Computed values

SiP (silicon phosphide) [P-3m1, #164] by LDA -> mean atomic volume 19.4 Å³/atom [experiment: SiP (Cmc21): volume 20.64 Å³/atom (293 K, diffraction)]
IrRu3GeSi3 [R3, #146] by r²SCAN+rVV10 -> ΔHf -0.53 eV/atom
TlNbO3 (thallium niobate) [P4mm, #99] by HSE06 -> calculated electronic band gap 3.02 eV
Ga4Se3S [P6_3mc, #186], (0001)-plane biaxial strain: -2.4% by SevenNet-0+D3(BJ) (machine-learned potential) -> mean atomic volume 23.1 Å³/atom
Al2Fe7 [P-3m1, #164], (0001)-plane biaxial strain: +2.4% by PBEsol -> DOS within ~0.2 eV of EF 0.811 states/eV per atom, spin polarization ratio near the Fermi energy -18.21 %, largest local spin magnetic moment μ_spin 2.405 Bohr magnetons, ΔE vs. the undeformed cell 14.61 meV per atom, mean in-plane stress σ∥ (positive = tensile) 8.557 GPa
L12 InNi3 by PBEsol+SOC -> magnetic moment per atom 0.17 Bohr magnetons per atom
MgLi2H4 [I4/mmm, #139] by SCAN0 -> mean atomic volume 10.1 Å³/atom
InAl3P2Sb2 [Cm], +2% biaxial strain in the (001) plane by HSE06 -> largest Al–ligand distance in the first coordination shell 2.693 Å, out-of-plane strain normal to (001) -1.584 %
MgNaRbO2 [C2/c, #15] by HSE06 -> calculated smallest direct gap 4.218 eV, orientationally averaged effective hole mass (harmonic average) 4.957 m₀
Cs2SrF4 [I4/mmm], at 4 GPa by r2SCAN -> calculated smallest direct gap 6.902 eV
B2NP [R3m], +4.5% biaxial strain in the (10-10) plane, other dimensions held by QSGW -> calculated electronic band gap 1.14 eV
Ag4H3F [I4/mmm, #139] by r2SCAN -> mean atomic volume 12.2 Å³/atom
SnCo3CaGe [P-6m2, #187] by r2SCAN -> K0 122 GPa
Zn4SeTe3 [R3m, #160] by r2SCAN -> effective mass of electrons 0.14 m₀
GaHf2N [R3m, #160] by PBEsol -> minimum optical phonon frequency ω_min at the Γ point (imaginary modes negative) 105.3 1/cm, phonon resistivity ρph perpendicular to c at room temperature 18.35 μΩ-cm, phonon-induced electrical resistivity in the c direction at room temperature 35.21 μΩ-cm, dimensionless electron–phonon coupling λel-ph 0.343, electron MFP at room temperature 7.670 nm
AlZr3C [Pm-3m, #221] by SCAN+rVV10 -> DOS within ~0.2 eV of EF 0.433 states/eV per atom
CaBa2SiO5 [P-42m, #111] by r2SCAN -> orientationally averaged electronic relative permittivity εr,∞ 3.300, orientationally averaged refractive index in the long-wavelength limit 1.817, Δn (ne − no) -0.005
ScCsO2 [P4/nmm, #129] by vdW-DF-cx (remark: without LO-TO splitting) -> highest phonon wavenumber at q = 0 (without LO–TO splitting) 764 1/cm
SnZnCuTi [Pmmm, #47] by HSE06 -> ΔHf -0.21 eV/atom
Mo2NbW6Ta3 [Immm, #71] by PET-OMat-S (machine-learned potential) (remark: without LO-TO splitting) -> highest phonon wavenumber at q = 0 (without LO–TO splitting) 248 1/cm
Co2CaSiSb [I4mm, #107] by BEEF-vdW -> calculated electronic band gap 0.00 eV
CaCsSbBr6 [P312, #149] by PET-OMAD-S (machine-learned potential) (remark: without LO-TO splitting) -> highest phonon wavenumber at q = 0 (without LO–TO splitting) 213 1/cm
Mg4HgSe4Te [Imm2, #44] by PET-OMAD-S (machine-learned potential) (remark: without LO-TO splitting) -> highest phonon wavenumber at q = 0 (without LO–TO splitting) 300 1/cm
TaNO [I41md] by PBEsol -> minimum optical phonon frequency ω_min at the Γ point (imaginary modes negative) 99.31 1/cm